According to r2SCAN meta-GGA, Cu$_4$Si (space group I4/m, No. 87) has a density of states within about 0.4 eV of the Fermi level of 0.243 states/eV per atom. According to PET-OMAD-S (machine-learned potential), IrAgCu3 (space group Cm) (+3.6% biaxial strain in the (001) plane, other dimensions held) has an energy relative to the unstrained cell of 41.37 meV/atom and a mean in-plane stress, positive in tension of 12.57 GPa. At the r2SCAN meta-GGA level, Zr$_4$V$_3$CrGe$_4$ (space group C2/m, No. 12) (pressure: 15 GPa) shows a longest distance from Ge to its first shell of neighbours of 2.768 Å and a change in volume of -7.698 %. According to rVV10, MnV$_2$S$_6$ (space group C2/m, No. 12) has a formation energy of -0.87 eV/atom. At the HSE06 hybrid DFT level, Al$_2$In$_2$N$_2$PAs (space group Pmm2, No. 25) (biaxial ε$_∥$ = +1%, (100) plane) shows a lowest optical phonon at the zone centre (negative if imaginary) of 87.98 cm⁻¹. At the DFT-LDA level, ordered In$_{0.25}$Ga$_{0.75}$As$_{0.75}$Sb$_{0.25}$ (space group P3m1, No. 156) shows a bulk modulus of 63 GPa. According to SG4, ordered Rb$_{0.5}$Na$_{0.5}$MgP (space group P4mm, No. 99) has an elastic Debye temperature of 292.5 K. According to HSE06 hybrid DFT, B2NP (space group P3m1) (at 8 GPa) has a calculated band gap of 0.82 eV. According to r2SCAN meta-GGA, Na2TeO4 (space group I4/mmm) has a volume of 12.8 Å³/atom. When Na2TeO4 (Pbcn) is measured, the volume is 13.22 Å³/atom (diffraction). At the r2SCAN meta-GGA level, ordered Cd$_{0.25}$Zn$_{0.75}$S$_{0.75}$Se$_{0.25}$ (space group R3m, No. 160) shows a volume of 21.7 Å³/atom. At the HSE06+BSE level, Ra2ScBiO6 (space group Fm-3m) shows a binding energy of the lowest direct exciton of 0.580 eV and a refractive index at 589 nm with excitons of 2.341. At the DFT (PBEsol) level, Cs$_4$SnPb$_3$Sb$_4$ (space group P3m1, No. 156) shows a bulk modulus of 21 GPa. According to HSE06 hybrid DFT, ordered CdSnP$_{0.5}$Sb$_{1.5}$ (space group C2, No. 5) has a calculated band gap of 0.30 eV. At the PET-OMAD-S (machine-learned potential) level, Ti$_2$GaGe$_3$ (space group Amm2, No. 38) (biaxial ε$_∥$ = +2.4%, (001) plane) (remark: without LO-TO splitting) shows a highest zone-center phonon frequency of 260 cm-1. At the r2SCAN meta-GGA level, HgMoO$_4$ (space group C2/c, No. 15) (uniaxial strain ε = +0.8% along [100]) shows an energy relative to the unstrained cell of 0.401 meV/atom and a uniaxial stress, positive in tension of 1.187 GPa. According to r²SCAN+rVV10, BaO (space group P6$_3$mc, No. 186) has a volume of 23.9 Å³/atom. At the r2SCAN meta-GGA level, Sc3GeSe2 (space group Immm) shows a volume of 20.7 Å³/atom. According to PET-OMat-S (machine-learned potential), MgZn$_2$P$_2$ (space group P$\bar{3}$m1, No. 164) has an elastic constant C44 of 25.20 GPa, a Poisson's ratio (Hill average) of 0.276, a longitudinal speed of sound in a polycrystal of 5.336 km/s, a transverse speed of sound in a polycrystal of 2.967 km/s and an elastic Debye temperature of 377.9 K. At the B1WC level, CuIn$_2$AsSe$_2$ (space group I$\bar{4}$m2, No. 119) shows a calculated band gap of 0.26 eV. According to r²SCAN+rVV10, ZrMoSe$_3$Te (space group P3m1, No. 156) has a density of 6.359 g/cm³, a mean distance to the nearest neighbour of 2.648 Å, a lattice constant a of 3.625 Å, a lattice constant c of 12.66 Å and a mean distance from the Mo site to its 6 nearest neighbours of 2.667 Å. According to DFT (PBEsol), Pb$_3$MgSe$_4$ (space group R$\bar{3}$m, No. 166) has a formation energy of -0.69 eV/atom. According to r²SCAN+SOC, Ta4Nb3 (space group I4/mmm) has a volume of 18.0 Å³/atom. At the HSE06 hybrid DFT level, hexagonal GaP (biaxially strained by +1.5% in the (11$\bar{2}$0) plane, cell otherwise fixed) shows a calculated band gap of 2.11 eV. Measurements on GaP (P63mc) find a band gap of 2.19 eV (nanostructure, film, 10 K, photoluminescence excitation). According to MACE-MPA-0+D3(BJ) (machine-learned potential), ordered SbSeI$_{0.5}$Cl$_{0.5}$ (space group C2/m, No. 12) has a shear modulus (Hill average) of 8.28 GPa, a Young's modulus (Hill average) of 21.68 GPa, a highest zone-centre vibration of the computed cell of 226.1 cm⁻¹, an energy of mixing from SbSeCl and SbSeI in the R-3m structure of 2.794 meV/atom and a Poisson's ratio (Hill average) of 0.309. At the BEEF-vdW level, Cu$_2$ZnGeTe$_2$Se$_2$ (space group P1, No. 1) shows a formation energy of -0.27 eV/atom. At the rSCAN level, Cs$_2$HfF$_6$ (space group Fm$\bar{3}$m, No. 225) shows a mean electron effective mass of 0.51 m_e. At the r2SCAN meta-GGA level, In$_3$NAs$_2$ (space group P3m1, No. 156) (uniaxial strain ε = +3% along [0001]) shows a volume of 24.2 Å³/atom. At the rVV10 level, Nb$_5$Ru (space group P4/mmm, No. 123) (uniaxial strain ε = +0.8% along [100]) shows a density of states within about 0.2 eV of the Fermi level of 0.838 states/eV per atom, an energy relative to the unstrained cell of 0.547 meV/atom and a uniaxial stress, positive in tension of 1.307 GPa. According to r2SCAN meta-GGA, KNa$_2$PO$_3$S (space group Cm, No. 8) (remark: doubtful) has a hole mass (harmonic mean over directions) of 3.764 m_e. At the r2SCAN meta-GGA level, Nb$_5$Mo$_3$ (space group P4/mmm, No. 123) (biaxial ε$_∥$ = -1%, (100) plane) shows a lattice constant c of 12.88 Å, a density of 9.314 g/cm³, a mean distance to the nearest neighbour of 2.763 Å, a shortest distance from Mo to its first shell of neighbours of 2.753 Å, a longest distance from Mo to its first shell of neighbours of 2.791 Å and a strain normal to the (100) plane of 0.708 %. According to r2SCAN meta-GGA, TaPd$_2$Ni (space group P4/mmm, No. 123) (biaxial ε$_∥$ = -3.6%, (001) plane) has a strain normal to the (001) plane of 3.979 %. At the r2SCAN meta-GGA level, Li$_4$SrAs$_2$ (space group R$\bar{3}$m, No. 166) shows a formation energy of -1.02 eV/atom.